DFT results

Within PBE, Ga3PAs2 (P3m1) (+1.5% biaxial strain in the (0001) plane, other dimensions held) is found to have a lowest optical-branch frequency at the BZ center (negative for an imaginary mode) of 56.88 cm-1.
tetragonal HfO2 (No. 136) (on the lattice of VO2) was studied in PBE, where its lowest optical-branch frequency at the BZ center (negative for an imaginary mode) equals -266.5 cm-1.
L10 FePd (P4/mmm) (at 5 GPa) was studied in r2SCAN, where its lowest optical-branch frequency at the BZ center (negative for an imaginary mode) equals 176.6 cm-1.
Within PET-OMat-S (machine-learned potential), TiHf2NbO8 (Pmmm) is found to have a lowest optical-branch frequency at the BZ center (negative for an imaginary mode) of -177.3 cm-1.
hexagonal Mo2WC3 (No. 187) (at 6 GPa) was studied in PET-OMAD-S (machine-learned potential), where its lowest optical-branch frequency at the BZ center (negative for an imaginary mode) equals 159.2 cm-1.
Within PBEsol, a 2D form of MoS2 is found to have a lowest optical-branch frequency at the BZ center (negative for an imaginary mode) of 286.1 cm-1.
Within PBE, cubic PbSnBa2O6 (No. 225) (-2% biaxial strain in the (001) plane) is found to have a lowest optical-branch frequency at the BZ center (negative for an imaginary mode) of -149.8 cm-1.
Within PET-OMat-S (machine-learned potential), TiRuO3 (R3c) (remark: doubtful: it relaxed to a cell whose proportions differ from the given one's by over 8%) is found to have a lowest optical-branch frequency at the BZ center (negative for an imaginary mode) of 108.4 cm-1.
Within MACE-MPA-0 (machine-learned potential), tetragonal TiSnSe4 (No. 82) is found to have a lowest optical-branch frequency at the BZ center (negative for an imaginary mode) of 26.42 cm-1.
Within SevenNet-0 (machine-learned potential), tetragonal Zn2NiTi (No. 123) (remark: doubtful: it relaxed to a cell whose proportions differ from the given one's by over 8%) is found to have a lowest optical-branch frequency at the BZ center (negative for an imaginary mode) of 134.1 cm-1.
Within MACE-MPA-0 (machine-learned potential), SnGePb3 (Cm) is found to have a lowest optical-branch frequency at the BZ center (negative for an imaginary mode) of 13.74 cm-1.
AlGaB2N4 (P-42m) was studied in PBEsol, where its lowest optical-branch frequency at the BZ center (negative for an imaginary mode) equals 272.8 cm-1, its one-third of the trace of the high-frequency dielectric tensor equals 5.175, its long-wavelength refractive index n∞ averaged over polarisation directions equals 2.275 and its double refraction (ne − no) equals 0.048.
Within SevenNet-0 (machine-learned potential), cubic ZrZnCe2O6 (No. 225) is found to have a lowest optical-branch frequency at the BZ center (negative for an imaginary mode) of -291.7 cm-1.
InGaAs2 (P3m1) was studied in PET-MAD-S 1.6 (machine-learned potential), where its lowest optical-branch frequency at the BZ center (negative for an imaginary mode) equals 54.01 cm-1.
Within PBE+D3(BJ), MoSeTe (R3m) (+3% shear strain between [1-100] and [0001]) is found to have a lowest optical-branch frequency at the BZ center (negative for an imaginary mode) of 137.7 cm-1, a one-third of the trace of the high-frequency dielectric tensor of 16.83 and a long-wavelength refractive index n∞ averaged over polarisation directions of 4.102.
A 2D form of HgPbSe2 (+1.5% biaxial strain in its plane) was studied in PET-MAD-S 1.6 (machine-learned potential), where its lowest optical-branch frequency at the BZ center (negative for an imaginary mode) equals 11.75 cm-1.
Within PBEsol, rhombohedral Ni3SO6 (No. 146) (remark: not the ground state) is found to have a lowest optical-branch frequency at the BZ center (negative for an imaginary mode) of 149.7 cm-1.
rocksalt AgCl (-3% biaxial strain in the (110) plane) was studied in PBEsol, where its lowest optical-branch frequency at the BZ center (negative for an imaginary mode) equals 88.15 cm-1, its one-third of the trace of the high-frequency dielectric tensor equals 5.521 and its long-wavelength refractive index n∞ averaged over polarisation directions equals 2.350. Experiment gives unstrained AgCl (Fm-3m) an electronic permittivity of 4 and a refractive index of 2.07 (printed as n_e).
hexagonal GaS (-2.25% biaxial strain in the (0001) plane) was studied in MACE-MPA-0+D3(BJ) (machine-learned potential), where its lowest optical-branch frequency at the BZ center (negative for an imaginary mode) equals 24.23 cm-1.
Within SevenNet-0 (machine-learned potential), orthorhombic NbS2F (No. 38) is found to have a lowest optical-branch frequency at the BZ center (negative for an imaginary mode) of -161.5 cm-1.
tetragonal Al2PN (No. 115) was studied in r2SCAN, where its lowest optical-branch frequency at the BZ center (negative for an imaginary mode) equals 226.5 cm-1.
Within PBEsol, tetragonal ordered In0.25Ga0.25Al0.5N (No. 111) (+4.5% shear strain between [110] and [001]) is found to have a lowest optical-branch frequency at the BZ center (negative for an imaginary mode) of 152.7 cm-1, a one-third of the trace of the high-frequency dielectric tensor of 5.749 and a long-wavelength refractive index n∞ averaged over polarisation directions of 2.398.
Within CHGNet 0.3.0 (machine-learned potential), monoclinic V3HfO8 (No. 12) is found to have a lowest optical-branch frequency at the BZ center (negative for an imaginary mode) of -126.7 cm-1.
orthorhombic GaBiPAs (No. 25) was studied in PBEsol, where its lowest optical-branch frequency at the BZ center (negative for an imaginary mode) equals 41.12 cm-1.